Simulation summary

DFT-PBE gives ZnSiN2 (P3m1) (+1.5% shear strain between [11-20] and [1-100]) an average nearest-neighbour interatomic distance of 1.792 Å, a d_min(Zn–first shell) of 1.954 Å and a longest Zn–X distance (X = first-shell neighbor) of 2.118 Å.

DFT-PBE gives monoclinic HZO (P2₁) (remark: doubtful) a hole effective mass mh* harmonically averaged over directions of 2.588 mₑ.

DFT-PBE gives NaCl-type tin selenide a V/N of 27.6 Å³ per atom. Experiment gives SnSe (Fm-3m) a volume of 27.27 Å³/atom (diffraction).

DFT-PBE gives BaCr2Bi2O (P4/mmm) a V/N of 23.9 Å³ per atom.

r2SCAN+rVV10 predicts that orthorhombic Mo₂S₃Se (Pmm2) (remark: doubtful: it includes the strain energy of another functional's geometry) has a ΔHf of -0.97 eV per atom.

DFT (LDA) gives NbSeTe (P63mc) (on the lattice of MoSeTe) a near-Fermi-level density of states (DOS, window half-width ≈ 0.2 eV) of 1.199 states/eV per atom.

DFT-PBEsol gives L21 VNi₂Sn (remark: not the ground state) a near-Fermi-level density of states (DOS, window half-width ≈ 0.2 eV) of 1.146 states/eV per atom, a Fermi-surface average of vF of 2.027 10⁵ m/s, a spin polarisation near the Fermi level of 47.88 % and a maximum spin magnetic moment on a single atom of 0.590 μB.

GFN1-xTB (tight binding) predicts that GeSi3 (R3m) has an arithmetic mean of the Voigt and Reuss shear moduli of 43.05 GPa, a Young's modulus (Voigt–Reuss–Hill average) of 109.8 GPa, a c11 of 145.4 GPa, a c12 of 53.12 GPa, a c13 of 45.46 GPa and a c33 of 153.3 GPa.

PBE+D3(BJ) predicts that CuSn3O4 (P4mm) (remark: not the ground state) has a net magnetization of 0.10 μB/atom.

DFT-PBE gives monoclinic Co₂ZnO₃ (C2/m) ((010)-layered antiferromagnetic order) a V/N of 9.8 Å³ per atom.

DFT-PBE predicts that zinc-blende GaN (F-43m) has a density ρ of 5.904 g/cm3, an average nearest-neighbour interatomic distance of 1.970 Å, a lattice constant a of 4.550 Å and a ⟨dNN⟩ (N site, 4-fold coordination) of 1.970 Å. In the lab, it shows a density of 6.095 g/cm³ (zincblende) and a = 4.5 Å (cubic).

optB86b-vdW+U gives HfZr2TiSe8 (Amm2) a computed smallest direct gap of 0.873 eV.

SevenNet-0 (machine-learned potential) predicts that Ta3Sn (P63/mmc) has a V/N of 19.2 Å³ per atom. In the lab, Ta3Sn (Pm-3n) shows a volume of 18.36 Å³/atom (diffraction).

DFT-HSE06 predicts that rhombohedral Ge₂ZrTiO₆ (R3m) (uniaxial strain ∥ [0001]: +2.4%) has a computed smallest direct gap of 3.764 eV.

GFN1-xTB (tight binding) gives rhombohedral SiSn (R3̄m) (remark: without LO-TO splitting) an ω_max(Γ) of 482 cm⁻¹.

DFT (LDA) predicts that InGaBi2 (R3m) (+1.6% biaxial strain in the (0001) plane) has a computed bandgap energy of 0.00 eV.

GFN1-xTB (tight binding) gives rhombohedral SnSiGe₂ (R3m) (uniaxial strain ∥ [0001]: +0.8%) an E(ε) − E(0) of 0.537 meV per atom and a uniaxial stress (tension positive) of 0.758 GPa.

DFT-PBEsol predicts that B2 ScRu (Pm-3m) (at 8 GPa) has a lattice constant a of 3.120 Å, a density ρ of 7.980 g/cm3, an average nearest-neighbour interatomic distance of 2.702 Å, a d_min(Ru–first shell) of 2.702 Å, a longest Ru–X distance (X = first-shell neighbor) of 2.702 Å and a ΔV/V of -4.526 %. Experiment gives ScRu (B2, Pm-3m) at ambient pressure a density of 7.4 g/cm³. Experiment gives ScRu (CsCl type, Pm-3m) at ambient pressure a = 3.203 Å.

DFT-PBEsol gives orthorhombic TiV₃O₈ (Pmmm) a ΔHf of -2.62 eV per atom.

r2SCAN+D3(BJ) gives Ruddlesden–Popper Na₂La₂Ti₃O₁₀ a hole effective mass mh* harmonically averaged over directions of 1.639 mₑ.

DFT-PBE gives orthorhombic TaSbO₅ (Cmcm) a frequency of the lowest Γ-point optical mode (negative values denote imaginary frequencies) of 48.82 cm⁻¹.

DFT-PBEsol predicts that cubic yttrium trihydride has a near-Fermi-level density of states (DOS, window half-width ≈ 0.2 eV) of 0.092 states/eV per atom.

DFT-r2SCAN predicts that In3NAs2 (P3m1) has a ΔHf of -0.08 eV per atom.

revTPSS gives AlN (Fm-3m) (+2% uniaxial strain along [111]) an E(ε) − E(0) of 6.750 meV per atom and a uniaxial stress (tension positive) of 13.01 GPa.